Volume: calculated and measured

### Co(VO)2(PO4)2·4H2O (I4/m)
| source | value | notes |
|---|---|---|
| r2SCAN+U | 9.67 Å³/atom | calculated |
| measured | 9.71 Å³/atom | 293 K, diffraction |

### Cs3B3Se10 (P-1)
| source | value | notes |
|---|---|---|
| r2SCAN+rVV10 | 28.5 Å³/atom | calculated |
| measured | 28.71 Å³/atom | diffraction |

### Np (Pnma)
| source | value | notes |
|---|---|---|
| hybrid DFT (HSE06) | 18.17 Å³/atom | calculated |
| DFT (r2SCAN) | 18.17 Å³/atom | calculated |
| DFT (PBEsol) | 17.63 Å³/atom | calculated |
| measured | 19.22 Å³/atom | diffraction |

### CuC2O4·3H2O (Pcca)
| source | value | notes |
|---|---|---|
| r2SCAN+rVV10 | 9.64 Å³/atom | calculated |
| r2SCAN+U+rVV10 | 9.52 Å³/atom | calculated |
| measured | 10.57 Å³/atom | 294 K, diffraction |

### SrTe3O8 (P42/m)
| source | value | notes |
|---|---|---|
| HSE06+D3 | 12.83 Å³/atom | calculated |
| r2SCAN+rVV10 | 13.1 Å³/atom | calculated |
| DFT (r2SCAN) | 13.33 Å³/atom | calculated |
| measured | 13.15 Å³/atom | 295 K, diffraction |

### Pb10O4(BO3)3I3 (Cc)
| source | value | notes |
|---|---|---|
| DFT (r2SCAN) | 20.62 Å³/atom | calculated |
| measured | 19.82 Å³/atom | 100 K, diffraction |

### calcite-type VBO3 (R-3c)
| source | value | notes |
|---|---|---|
| DFT (r2SCAN) | 8.95 Å³/atom | calculated |
| DFT (PBE) | 9.101 Å³/atom | calculated |
| PBE0 | 8.94 Å³/atom | calculated |
| measured | 8.64 Å³/atom | diffraction |

### Ba2AgSi3 (Fddd)
| source | value | notes |
|---|---|---|
| DFT (PBE) | 26.77 Å³/atom | calculated |
| DFT (r2SCAN) | 26.66 Å³/atom | calculated |
| PET-OMat-S+D3(BJ) (machine-learned potential) | 25.92 Å³/atom | calculated |
| measured | 26.30 Å³/atom | diffraction |

### BaAu2F8 (I-4)
| source | value | notes |
|---|---|---|
| DFT (r2SCAN) | 16.35 Å³/atom | calculated |
| measured | 16.55 Å³/atom | diffraction |

### Mg3Al2Si3O12 (Ia-3d)
| source | value | notes |
|---|---|---|
| DFT (r2SCAN) | 9.38 Å³/atom | calculated |
| PBE0 | 9.37 Å³/atom | calculated |
| DFT (LDA) | 9.14 Å³/atom | calculated |
| measured | 9.40 Å³/atom | diffraction |
| measured | 9.40 Å³/atom | diffraction |
| measured | 9.40 Å³/atom | diffraction |

### Co2Si(P2O7)2 (C2/c)
| source | value | notes |
|---|---|---|
| r2SCAN+U | 11.94 Å³/atom | calculated |
| measured | 11.89 Å³/atom | 293 K, diffraction |

### C6H14Mo2N2O8S4Zn (P21)
| source | value | notes |
|---|---|---|
| r2SCAN+rVV10 | 11.14 Å³/atom | calculated |
| measured | 11.39 Å³/atom | 93 K, diffraction |

### Re2Co21B6 (Fm-3m)
| source | value | notes |
|---|---|---|
| DFT (PBE) | 9.76 Å³/atom | calculated |
| DFT (r2SCAN) | 9.64 Å³/atom | calculated |
| measured | 10.02 Å³/atom | diffraction |

### C10H4CuN5O2 (P-1)
| source | value | notes |
|---|---|---|
| r2SCAN+rVV10 | 11.45 Å³/atom | calculated |
| measured | 12.22 Å³/atom | 295 K, diffraction |

### Mg2GeO4 (Fd-3m)
| source | value | notes |
|---|---|---|
| DFT (PBEsol) | 10.07 Å³/atom | calculated |
| DFT (r2SCAN) | 10.02 Å³/atom | calculated |
| PBE0 | 10.02 Å³/atom | calculated |
| measured | 10.01 Å³/atom | diffraction |

### ZnF2·4H2O (Pca21)
| source | value | notes |
|---|---|---|
| r2SCAN+rVV10 | 8.03 Å³/atom | calculated |
| measured | 8.39 Å³/atom | diffraction |